DFT results

compound  space group  measured  functional  mean atomic volume [Å³/atom]
Na8HfMo6O24  P21/c  -  r2SCAN meta-GGA  14.8
LaAuSb2  P4/nmm  volume 25.66 Å³/atom (diffraction)  r2SCAN meta-GGA  26.5
Tl4MgTe3  I4/mcm  -  r²SCAN+rVV10  30.5
Cs3LiHf4S10  Cm  -  r²SCAN+rVV10  27.4
CaAlO(BO3)  Ccc2  volume 12.89 Å³/atom (diffraction)  r2SCAN meta-GGA  12.9
Ho3BiO3  C2/m  -  r2SCAN meta-GGA  18.4
TbScW2C3  Cm  -  r2SCAN meta-GGA  14.0
Rb2GeBr2Cl2  I4/mmm  -  r²SCAN+rVV10  34.2
Pt2HgZn  Pmmm  -  r2SCAN meta-GGA  16.0
RbAgAu  P4/nmm  -  vdW-DF3-opt2  29.8
BaMg2Au2  I4/mmm  -  r2SCAN meta-GGA  25.3
CsF5  Imm2  -  r2SCAN meta-GGA  17.9
Sc2WN4  Fd-3m  -  r2SCAN meta-GGA  12.2
ThTe5  Cmcm  -  r²SCAN+rVV10  32.6
BaCuBr3  Ama2  -  r²SCAN+rVV10  28.5
Li2BeSi  R3m  -  r2SCAN meta-GGA  13.9
Sc2AsTe  P63/mmc  -  r2SCAN meta-GGA  22.8
NaPbBiF6  P3  -  r2SCAN meta-GGA  14.1
Tl5(HPO3)(PO4)  P1  -  r²SCAN+rVV10  18.7
Zn5SbTe3Br  P1  -  r2SCAN meta-GGA  28.6
Be(N3)Br  C2/m  -  r²SCAN+rVV10  17.8
PbBi2Nb2S4  R-3m  -  r²SCAN+rVV10  22.8
SrMgNiH4  P213  volume 11.71 Å³/atom (diffraction)  r²SCAN+rVV10  11.4
cubic scandium fluoride  -  volume 16.15 Å³/atom (300 K, diffraction)  r²SCAN+D4  16.3